Calculated properties

Sn2Si in I41/amd | DFT-PBE | average DOS within approximately ±0.4 eV of the Fermi level 0.427 states/eV per atom
rocksalt scandium monoarsenide | DFT (LDA) | average DOS within approximately ±0.4 eV of the Fermi level 0.154 states/eV per atom | Hill-averaged shear modulus G_H 60.10 GPa | aggregate Young's modulus Y (VRH) 150.0 GPa | elastic stiffness coefficient c11 228.3 GPa | elastic stiffness coefficient c12 34.59 GPa | elastic stiffness coefficient c44 43.22 GPa
ZnOsO4 in P2/c | DFT-PBEsol | average DOS within approximately ±0.4 eV of the Fermi level 0.596 states/eV per atom | Hill-averaged shear modulus G_H 60.62 GPa | aggregate Young's modulus Y (VRH) 160.9 GPa | ν_VRH 0.327 | longitudinal sound velocity v_l (polycrystalline) 5.375 km/s | shear sound speed (polycrystalline) 2.723 km/s
RbNa2 in P-3m1 | DFT (LDA) | average DOS within approximately ±0.4 eV of the Fermi level 0.605 states/eV per atom
Ag3Pd in Pm-3m | DFT-PBEsol | average DOS within approximately ±0.4 eV of the Fermi level 0.291 states/eV per atom | Hill-averaged shear modulus G_H 39.90 GPa | aggregate Young's modulus Y (VRH) 109.1 GPa | highest Gamma-point phonon wavenumber of the calculated cell 191.3 1/cm | mixing energy relative to Ag and Pd in the Fm-3m structure -50.88 meV/atom | ν_VRH 0.367
Zr2TiB6 in R-3m | DFT-PBE | average DOS within approximately ±0.4 eV of the Fermi level 0.117 states/eV per atom | E_mix (ref. TiB2 and ZrB2, both P6/mmm) 37.00 meV/atom
ScAu in R-3m | DFT (LDA) | average DOS within approximately ±0.4 eV of the Fermi level 0.862 states/eV per atom
Sn3WO8 in Immm | DFT-PBEsol | average DOS within approximately ±0.4 eV of the Fermi level 0.228 states/eV per atom | Hill-averaged shear modulus G_H 80.74 GPa | aggregate Young's modulus Y (VRH) 207.7 GPa | highest Gamma-point phonon wavenumber of the calculated cell 676.4 1/cm | ν_VRH 0.286 | longitudinal sound velocity v_l (polycrystalline) 5.990 km/s
V in Im-3m | DFT (r2SCAN) | average DOS within approximately ±0.4 eV of the Fermi level 1.516 states/eV per atom
Ag in Fm-3m | SCAN | average DOS within approximately ±0.4 eV of the Fermi level 0.269 states/eV per atom
B2 NiAl in Pm-3m | WC | average DOS within approximately ±0.4 eV of the Fermi level 0.430 states/eV per atom
pyrite-type gold diantimonide, at 2 GPa | DFT (LDA) | average DOS within approximately ±0.4 eV of the Fermi level 0.394 states/eV per atom
La3ZnAg2 in P-3m1 | DFT-PBEsol | average DOS within approximately ±0.4 eV of the Fermi level 1.030 states/eV per atom | E_mix (ref. LaZn and LaAg, both Pm-3m) 8.408 meV/atom
MoAu in Pm-3m | WC | average DOS within approximately ±0.4 eV of the Fermi level 1.378 states/eV per atom
rocksalt hafnium(III) nitride in Fm-3m | DFT-PBE | average DOS within approximately ±0.4 eV of the Fermi level 0.303 states/eV per atom | Drude ħω_p (rms average over x, y and z) 9.147 eV | (ρλ)_avg over directions 6.614 10⁻¹⁶ Ω m²; vs measured: HfN (Fm-3m): plasma energy = 8.01 eV (film, 295 K, Drude-Lorentz fit to published optical spectra)
CaCrSe4 in I41/amd | RPBE | average DOS within approximately ±0.4 eV of the Fermi level 0.364 states/eV per atom